Calculated properties

Q: What does B3LYP give for Pb2FeNbO6 (space group Pmm2) (FM state) (remark: doubtful: the run may have ended in a false, metastable or unconverged electronic or spin state)?
A: The net magnetic moment μ is 0.4 μB/atom.

Q: What does LDA give for Co2Au (space group P63/mmc) (at p = 6 GPa)?
A: The net magnetic moment μ is 1.1 μB/atom.

Q: What does PBE give for KSr2Ni8Sn3 (space group Pnnm)?
A: The net magnetic moment μ is 0.0 μB/atom.

Q: What does WC give for cubic SRO?
A: The net magnetic moment μ is 0.3 μB/atom.
As measured, SrRuO3 (orthorhombic) has a saturation moment per atom of 0.28 μB (low temperature).

Task: estimate the LDA result for Cr2AlBi (space group P21) (+3% biaxial strain in the (001) plane, other dimensions held).
Answer: net magnetic moment μ 0.5 μB/atom

Task: estimate the PBEsol result for GdYSi4 (space group I-4m2) (+1.12% shear strain between [001] and [100]).
Answer: net magnetic moment μ 1.1 μB/atom

Task: estimate the LDA+U result for NaVPO5 (space group C2/c) (FM state).
Answer: net magnetic moment μ 0.1 μB/atom

Task: estimate the PBEsol result for YMn2Ge2C (space group P4/mmm).
Answer: net magnetic moment μ 0.2 μB/atom

Task: estimate the SCAN result for Heusler MnRu2Si (space group Fm-3m) (remark: not the ground state).
Answer: net magnetic moment μ 0.8 μB/atom

Task: estimate the rVV10 result for CdNiCl4 (space group C2/m) (-1.2% [010] uniaxial strain).
Answer: net magnetic moment μ 0.3 μB/atom

Task: estimate the PBE result for Fe3Rh3AsP2 (space group Pm) (+2.25% [010] uniaxial strain, lateral dimensions fixed).
Answer: net magnetic moment μ 0.7 μB/atom

Q: What does LDA give for NiAs-type iron telluride (-0.5% [0001] uniaxial strain)?
A: The net magnetic moment μ is 1.0 μB/atom.

Task: estimate the PBE+U result for Ba2CrSn2O8 (space group P4bm).
Answer: net magnetic moment μ 0.2 μB/atom

Task: estimate the LDA result for MnFe2Co4Ni5 (space group Pmm2) ((001) in-plane biaxial strain of +1.6%).
Answer: net magnetic moment μ 1.4 μB/atom

Task: estimate the r2SCAN result for HfZrCrN3 (space group P3m1) (-0.75% [1-100] uniaxial strain).
Answer: net magnetic moment μ 0.0 μB/atom

Task: estimate the vdW-DF-cx result for CuInF4 (space group R-3m).
Answer: net magnetic moment μ 0.0 μB/atom

Task: estimate the PBEsol result for HgMnS2 (space group P3m1).
Answer: net magnetic moment μ 1.2 μB/atom

Task: estimate the r2SCAN result for Sr2Cu3O4Cl2 (space group I4/mmm).
Answer: net magnetic moment μ 0.1 μB/atom

Q: What does PBE give for La3Ni2Ga9 (space group Immm)?
A: The net magnetic moment μ is 0.0 μB/atom.

Q: What does PBE give for Be12Mn (space group I4/mmm)?
A: The net magnetic moment μ is 0.1 μB/atom.

Task: estimate the PBE result for rhombohedral bismuth ferrite (space group R3c) ((0001) in-plane biaxial strain of +3%, no out-of-plane cell relaxation).
Answer: net magnetic moment μ 0.0 μB/atom
In experiments on BiFeO3 (perovskite), the saturation moment per atom is 0.01 μB (in a saturating field, 5 K, weak ferromagnetism of canted antiferromagnet, epitaxial film, SQUID magnetometry).

Q: What does MS2 give for MnPd5Ni6 (space group P4/mmm)?
A: The net magnetic moment μ is 0.9 μB/atom.

Task: estimate the PBE result for NiFe (space group Pm-3m).
Answer: net magnetic moment μ 1.8 μB/atom
Experiment gives Fe0.5Ni0.5 (alloy, Fm-3m) a saturation moment per atom of 1.65 μB (magnetisation).

Q: What does PBEsol give for TaReS3Se (space group P3m1)?
A: The net magnetic moment μ is 0.0 μB/atom.

Task: estimate the PBEsol result for CoCu (space group Cmmm) (at p = 10 GPa).
Answer: net magnetic moment μ 0.8 μB/atom

Task: estimate the PBE result for Fe3CoB4 (space group Pm) (+3% [010] uniaxial strain).
Answer: net magnetic moment μ 0.4 μB/atom

Task: estimate the PBE result for V2Mn3CoGa2 (space group R3m) (remark: doubtful).
Answer: net magnetic moment μ 0.2 μB/atom

Task: estimate the LDA result for CrPdOSe (space group Pm) (+3% [100] uniaxial strain, lateral dimensions fixed).
Answer: net magnetic moment μ 0.0 μB/atom

Task: estimate the PBEsol result for FeCoPt (space group C2/m) ((100) in-plane biaxial strain of +3%, no out-of-plane cell relaxation).
Answer: net magnetic moment μ 1.6 μB/atom

Q: What does PBEsol give for ZrCrN2 (space group P4/mmm) ((001) in-plane biaxial strain of +1.5%)?
A: The net magnetic moment μ is 0.7 μB/atom.

Task: estimate the r2SCAN+rVV10 result for VSe2 (vanadium diselenide) (space group P-3m1).
Answer: net magnetic moment μ 0.0 μB/atom

Q: What does rev-vdW-DF2 give for PbGeMo2Te6 (space group R3) ((0001) in-plane biaxial strain of +3%, no out-of-plane cell relaxation)?
A: The net magnetic moment μ is 0.4 μB/atom.